DFT results

LC-ωPBE run on TlBiS₂ (thallium bismuth sulfide) (space group R3̄m), geometry from r2SCAN plus rVV10 nonlocal correlation finished: calculated band-gap energy = 4.72 eV; vs experiment: band gap = 0.4 eV
G₀W₀@r2SCAN, plus r2SCAN's shift by spin-orbit coupling run on AgTaO₃ (silver tantalate) (space group R3c), at the r2SCAN geometry finished: calculated band-gap energy = 3.59 eV
evGW0 run on CsIO₃ (cesium iodate) (space group R3m), at the r2SCAN geometry finished: calculated band-gap energy = 5.77 eV; vs experiment: band gap = 4.2 eV (powder)
DD-r2SCANH with spin-orbit coupling run on NaH₃Se₂O₆ (sodium trihydrogen selenite) (space group P2₁/c), at the r2SCAN geometry finished: calculated band-gap energy = 7.73 eV; vs experiment: optical gap = 4.95 eV (α, single crystal, 293 K, optical absorption edge)
DFT-PBE run on lanthanum zirconium sulfide (La₂ZrS₅) (space group Pnma) finished: calculated band-gap energy = 1.10 eV
B3LYP run on Ag₂Nb(S₂)(P₂S₆) (space group Pnma) finished: calculated band-gap energy = 3.11 eV
LC-ωPBE run on Gd3Ga5O12 (space group Ia-3d), on the r2SCAN structure finished: calculated band-gap energy = 10.63 eV; vs experiment: band gap = 5.66 eV (single crystal, spectroscopic ellipsometry and transmittance)
r2SCAN, corrected for spin-orbit coupling run on rock-salt uranium monoxide finished: calculated band-gap energy = 0.00 eV
r2SCAN0 run on Ca3Al2Si3O12 (space group Ia-3d) finished: calculated band-gap energy = 8.34 eV
B3LYP run on half-Heusler yttrium platinum antimonide, at the r2SCAN geometry finished: calculated band-gap energy = 0.98 eV; vs experiment: band gap = 0.16 eV (high-temperature resistivity)
AM05 run on RhSi (rhodium silicide) (space group P2₁/c) finished: calculated band-gap energy = 0.00 eV
revTPSS run on Ba₂CuTeO₆ (space group C2/m) finished: calculated band-gap energy = 0.65 eV
r2SCANh run on NbBr₅ (niobium pentabromide) (space group P1̄), geometry from r2SCAN plus rVV10 nonlocal correlation finished: calculated band-gap energy = 2.36 eV; vs experiment: NbBr5 (phase not stated): band gap = 2.0 eV
optB86b-vdW run on Cs3Sb2Br9 (space group P-3m1) finished: calculated band-gap energy = 1.80 eV; vs experiment: optical gap = 2.52 eV (powder, absorption edge)
HSE06+D3 run on Ba₃GeS₅ (space group Pnma) finished: calculated band-gap energy = 3.21 eV; vs experiment: band gap = 3.0 eV (orthorhombic, single crystal)
r2SCAN+U run on FeCr2O4 (space group Fd-3m) finished: calculated band-gap energy = 1.97 eV; vs experiment: FeCr2O4 (Fddd): band gap = 2.5 eV (single crystal, 10 K, optical conductivity onset from reflectivity)
PBE0 run on Cu2ZnSnS4 (space group I-4) finished: calculated band-gap energy = 2.10 eV
r2SCAN+rVV10's gap plus its shift to 300 K, by r2SCAN's harmonic phonons, and in part a learned potential's expansion of a structure that it relaxed and DFT didn't run on rock-salt NaBr (space group Fm-3m), on the r2SCAN+rVV10 structure finished: calculated band-gap energy = 4.35 eV; vs experiment: band gap = 7.5 eV (rock-salt, approximate)
HISS run on PbCu2O2 (space group C2/c), on the r2SCAN structure finished: calculated band-gap energy = 2.06 eV; vs experiment: band gap = 1.7 eV (powder, optical measurement)
B3LYP run on Cs2PdSe8 (space group I41/acd) finished: calculated band-gap energy = 2.53 eV
hybrid DFT (HSE06) run on orthorhombic strontium bismuth niobate, at the r2SCAN geometry finished: calculated band-gap energy = 3.64 eV; vs experiment: band gap = 3.43 eV (powder, UV-visible absorption edge)
B3LYP run on Bi₁₂GeO₂₀ (space group I23) finished: calculated band-gap energy = 4.15 eV; vs experiment: optical gap = 3.0 eV (absorption edge, approximate)
HSE06+D3 run on zinc-blende GaP (space group F-43m) finished: calculated band-gap energy = 2.22 eV; vs experiment: band gap = 2.26 eV (cubic, 300 K)
LC-ωPBE run on Ba₂V₄Te₃O₁₈ (space group C2/c), at the r2SCAN geometry finished: calculated band-gap energy = 9.44 eV